## orthorhombic ordered Ag2Te0.5Se0.5 (Amm2, no. 38)
r²SCAN results
mean Bader basin volume (Ag): 20.7 Å³
mean Bader basin volume (Te): 29.6 Å³
mean Bader basin volume (Se): 24.4 Å³

## B3 aluminum antimonide
r²SCAN+rVV10 results
elastic constant (C11): 87.2 GPa
elastic constant (C12): 42.4 GPa
elastic constant (C44): 41.2 GPa
measured: C11 89.39 GPa (sphalerite, 300 K, ultrasonic wave propagation), C12 44.2 GPa (ZnS type, single crystal, adiabatic), C44 41.6 GPa (cubic ZnS structure)

## tetragonal IrCs3F7 (P4/mbm, no. 127)
r²SCAN results
energy of formation: -2.5 eV per atom

## orthorhombic Ga5AuCa6 (Cmmm, no. 65)
r²SCAN results
mean interband ε2 from 800 to 2500 nm: 25

## monoclinic C14H8N2S2 (P21/c, no. 14)
r²SCAN+rVV10 results
elastic constant (C46): 5.1 GPa

## tetragonal Au3Fe (P4/mmm, no. 123)
r²SCAN + SOC results
orbital moments (spins along c, Fe): 0.032 μB
orbital moments (spins along a, Fe): 0.006 μB

## Ca2Ga2Al (C2/m)
r²SCAN results
states at the Fermi level per eV per atom of its element (Ca 3d): 0.32
states at the Fermi level per eV per atom of its element (Ga 4s): 0.026
states at the Fermi level per eV per atom of its element (Ga 4p): 0.51
states at the Fermi level per eV per atom of its element (Al 3p): 0.18

## orthorhombic SnInAgY (Pmmm, no. 47)
r²SCAN results
energy of formation: -0.5 eV per atom

## CsCaTbCl6 (P312)
r²SCAN+rVV10 results
electron mass (in the ab plane): 4.4 m_e
electron mass (along c): 9.4 m_e

## orthorhombic ScCuCaTe3 (Pnma, no. 62)
r²SCAN+rVV10 results
electrons per atom (filled shells, Cu 3d): 9.8
band centre from the valence band top (filled shells, Cu 3d): -2.62 eV
electrons per atom (filled shells, Sc 3d): 1.7
band centre from the valence band top (filled shells, Sc 3d): -2.74 eV
electrons per atom (filled shells, Te 5s): 1.8
band centre from the valence band top (filled shells, Te 5s): -11.38 eV

## hexagonal Ir6MgSi4 (P-6m2, no. 187)
r²SCAN results
reflectance (450 nm): 45 %
reflectance (550 nm): 48 %
reflectance (633 nm): 50 %
reflectance (650 nm): 51 %

## tetragonal PtCo (P4/nmm, no. 129)
r²SCAN results
site moments (Co): 2.13 μB
site moments (Pt): 0.29 μB
measured: PtCo (P4/mmm): ordered moment 1.7 μB (powder, for Co, neutron diffraction), ordered moment 0.3 μB (for Pt)

## monoclinic Ag2Mg3As3O12 (C2/c, no. 15)
HSE06 results
calculated band gap: 2.1 eV

## Li2MgPd3O8 (R-3m)
r²SCAN results
calculated least direct gap: 1.43 eV

## tetragonal Au4Mg2Sr (I4/mmm, no. 139)
r²SCAN results
nearest neighbours (Au–Au): 2.81 Å
nearest neighbours (Mg–Mg): 2.83 Å
nearest neighbours (Sr–Au): 3.05 Å

## rhombohedral Rb3PO3S (R3c, no. 161)
r²SCAN results
nearest neighbours (P–O): 1.54 Å
nearest neighbours (P–S): 2.12 Å
nearest neighbours (Rb–O): 2.85 Å

## Heusler Ru2TiAl (Fm-3m)
r²SCAN results
reflectance (450 nm): 50 %
reflectance (550 nm): 50 %
reflectance (633 nm): 48 %
reflectance (650 nm): 47 %

## orthorhombic HgCa2 (Pnma, no. 62)
r²SCAN results
states at the Fermi level: 0.81 per eV per atom

## hexagonal Pb3La5I (P63/mcm, no. 193)
r²SCAN results
bulk modulus: 50 GPa

## Sr2Os3B5 (C2)
r²SCAN results
reflectance (450 nm): 38 %
reflectance (550 nm): 38 %
reflectance (633 nm): 39 %
reflectance (650 nm): 39 %

## rhombohedral GdK3Cl6 (R-3, no. 148)
HSE06 results
calculated band gap: 6.6 eV

## CaAgSeI (R-3m)
r²SCAN+rVV10 results
electrons per atom (filled shells, Ag 4d): 9.9
band centre from the valence band top (filled shells, Ag 4d): -3.36 eV
electrons per atom (filled shells, Se 4p): 5.2
band centre from the valence band top (filled shells, Se 4p): -2.39 eV
electrons per atom (filled shells, I 5p): 5.7
band centre from the valence band top (filled shells, I 5p): -1.82 eV

## Pd2InGa (P63/mmc)
r²SCAN results
states at the Fermi level per eV per atom of its element (Pd 4d): 0.15
states at the Fermi level per eV per atom of its element (In 5s): 0.036
states at the Fermi level per eV per atom of its element (In 5p): 0.28
states at the Fermi level per eV per atom of its element (Ga 4s): 0.060
states at the Fermi level per eV per atom of its element (Ga 4p): 0.27

## tetragonal Ir9TiZr2 (P4/mmm, no. 123)
r²SCAN results
field gradient Vzz (Zr): 0.06 ×10²¹ V/m²
field gradient's asymmetry (Zr): 0.00
quadrupole coupling size (Zr): 0.251 MHz
highest NQR line (Zr): 0.075 MHz
field gradient Vzz (Ti): -0.29 ×10²¹ V/m²
field gradient's asymmetry (Ti): 0.00